{"compound": "CoTe5", "space_group": "P2/m, No. 10", "system": "external pressure of 2 GPa", "method": "HSE", "volume [Å3/atom]": 27.0}
{"compound": "ZnSrCl4", "space_group": "I41/a, No. 88", "method": "PET-MAD-S 1.6 (machine-learned potential)", "volume [Å3/atom]": 25.4}
{"compound": "Cu2Sn", "space_group": "Fd-3m", "method": "SCAN", "remark": "doubtful: it includes the strain energy of another functional's geometry", "formation energy per atom [eV per atom]": 0.12}
{"compound": "Hf6O", "space_group": "P-31m, No. 162", "method": "GGA-PBEsol", "remark": "without LO-TO splitting", "top zone-centre optical mode [cm^-1]": 425}
{"compound": "PdAuYLa", "space_group": "F-43m, No. 216", "method": "PET-OMat-S (machine-learned potential)", "lowest zone-center optical phonon frequency (negative if imaginary) [cm^-1]": 23.53}
{"compound": "Mg3CdO4", "space_group": "Pmm2", "system": "on the lattice of Mg3ZnO4", "method": "r²SCAN", "mean nearest-neighbour distance [Å]": 1.963, "average nearest-neighbor distance at the 5-coordinate Cd site [Å]": 2.126}
{"compound": "Ti4AuAsN2", "space_group": "P-6m2", "method": "HSE", "calculated band gap [eV]": 0.00}
{"compound": "Mo2O2IBr3", "space_group": "P1, No. 1", "method": "r²SCAN+rVV10", "electron spin polarization in an energy window around EF [%]": 15.44}
{"compound": "Sn2ZnMg3O8", "space_group": "R-3m, No. 166", "method": "DD-r²SCANH+SOC", "calculated lowest direct bandgap [eV]": 4.369}
{"compound": "AlGaHgTe2Se2", "space_group": "C2, No. 5", "method": "PET-OMAD-S+D3(BJ) (machine-learned potential)", "bulk modulus B [GPa]": 39}
{"compound": "HfTeH2", "space_group": "R3m, No. 160", "method": "vdW-DF-cx", "remark": "doubtful: the gap is so narrow that the bands may be inverted", "conduction-band effective mass [mₑ]": 0.28}
{"compound": "ZnHgBe2S4", "space_group": "P3m1, No. 156", "method": "B3PW91", "calculated band gap [eV]": 2.45}
{"compound": "BiZn4Ba2P3", "space_group": "C222, No. 21", "method": "HSE", "formation energy per atom [eV per atom]": -0.44}
{"compound": "Cd2Pb3SeTe4", "space_group": "R-3m, No. 166", "method": "MACE-MPA-0 (machine-learned potential)", "volume [Å3/atom]": 31.6}
{"compound": "Al3MoTi2", "space_group": "Cmmm, No. 65", "method": "HSE", "calculated band gap [eV]": 0.00}
{"compound": "Cu4Mo", "space_group": "R-3m, No. 166", "system": "keeping the MoPd4 lattice", "method": "r²SCAN", "remark": "without LO-TO splitting", "top zone-centre optical mode [cm^-1]": 155}
{"compound": "TaIr", "space_group": "P4/mmm", "system": "+1.5% uniaxial strain along [100], other dimensions held", "method": "r²SCAN", "near-Fermi-level density of states (DOS, window half-width ≈ 0.2 eV) [states/eV per atom]": 0.718, "average Fermi velocity [10⁵ m/s]": 6.413, "strain energy per atom [meV per atom]": 5.256, "σ_uniaxial (tensile > 0) [GPa]": 6.841}
{"compound": "Pb3CdS3Se", "space_group": "R3m, No. 160", "method": "SCAN0", "calculated band gap [eV]": 1.68}
{"compound": "Ni3S", "space_group": "Cmcm, No. 63", "system": "under biaxial strain of +4.5% in the (001) plane", "method": "r²SCAN+rVV10", "near-Fermi-level density of states (DOS, window half-width ≈ 0.2 eV) [states/eV per atom]": 1.076, "strain energy per atom [meV per atom]": 27.76, "average of the two in-plane principal stresses (tension taken as positive) [GPa]": 8.420}
{"compound": "Al3ScN4", "space_group": "Amm2, No. 38", "system": "-2.4% uniaxial deformation along [010], cell otherwise fixed", "method": "SOGGA", "strain energy per atom [meV per atom]": 6.990, "σ_uniaxial (tensile > 0) [GPa]": -8.142}
{"compound": "ScTe", "space_group": "P63/mmc", "method": "r²SCAN", "a [Å]": 4.131, "c-axis lattice parameter [Å]": 13.75, "density [g cm⁻³]": 5.640, "mean nearest-neighbour distance [Å]": 2.919, "shortest Sc–neighbor distance in the first coordination shell [Å]": 2.898, "maximum distance from Sc to its first-shell neighbors [Å]": 2.983, "observed": "a = 4.097, c = 13.602 Å (293 K, diffraction); ScTe (hexagonal, P63/mmc): density = 5.65 g/cm³ (298 K)"}
{"compound": "Y2SiS", "space_group": "R-3m, No. 166", "method": "r²SCAN+SOC", "calculated band gap [eV]": 0.00}
{"compound": "GaAgPd4P", "space_group": "P4/mmm, No. 123", "system": "keeping the Pd4CuGaP lattice", "method": "HSE", "calculated band gap [eV]": 0.00}
{"compound": "HgSb2", "space_group": "I4122, No. 98", "method": "GGA-PBEsol", "volume [Å3/atom]": 30.9}